Calculated properties

compound, space group, theory, computed band-gap energy [eV], expt.
cubic perovskite F₃RbZn, Pm3̄m, DFT-HSE06, 6.36, -
AgCuTe₃Zr, C2/m, DFT-HSE06, 0.69, -
orthorhombic MnNiGe, Pnma, DFT-r2SCAN, 0.00, -
BaNiO₅Y₂, Immm, DFT-HSE06, 3.66, band gap 2.3 eV (photoemission and inverse photoemission)